DFT results

[r2SCAN] Cd2Cr3IrS8 (C2/m): volume = 19.2 Å³/atom
[r2SCAN] Zn3Hg3Se4S2 (P-4m2): electronic permittivity by r2SCAN = 9.87
[the study of adsorption in HSE06 (starting from r2SCAN+rVV10's structures)] K2PaCl6 (P21/c), (011) surface: adsorption energy of CO by HSE06 = -0.11 eV
[PBEsol] strontium metaborate (Pbcn): density = 3.37 g/cm³, energy above competing phases = 43 meV/atom
[the study of adsorption in HSE06+D4 (starting from r2SCAN's structures)] wolframite-type gallium tantalate(010) slab (P2/c), slab: large: adsorption energy of OH by HSE06+D4 = 2.17 eV
[PBEsol] RbYTi2O6 (P4/mmm): bulk modulus = 82 GPa
[r2SCAN+U] Al2WO6 (Pbcn): computed least direct gap = 3.15 eV
[r2SCAN] zirconium dialuminide (Fd-3m): energy of formation = -0.60 eV/atom; vs lab value: ZrAl2 (C14 Laves, MgZn2 type (hP12), P63/mmc): formation enthalpy = -168.9 kJ/mol (298 K, solution calorimetry in liquid Al)
[r2SCAN] Sc2La2Sr2O7S (Cmmm): computed band gap = 3.64 eV
[QSGW] Mg4CsSb3 (P4/mmm): computed band gap = 2.20 eV
[r2SCAN] CuBaSi(201) slab (P213) (remark: on (201), nearest to Ba and Si): barrier to splitting adsorbed NH3 in r2SCAN = 0.74 eV, transition-state energy for splitting NH3 in r2SCAN = 0 eV, energy of NH3's fragments side by side in r2SCAN = -1.14 eV
[r2SCAN] Mn12CP23 (P1): energy of formation = -0.33 eV/atom
[r2SCAN+rVV10] ordered Hg0.6Cd0.4BeTe2 (I-42d): volume = 27.7 Å³/atom
[r2SCAN] Heusler AlTaRu2(331) slab (Fm-3m): work function = 4.45 eV
[r2SCAN] CaF2-type cobalt disilicide: volume = 12.5 Å³/atom; vs lab value: volume = 12.87 Å³/atom (diffraction)
[r2SCAN] ThCo2PrLaSrO8(102) slab (P4mm): surface energy = 0.91 J/m2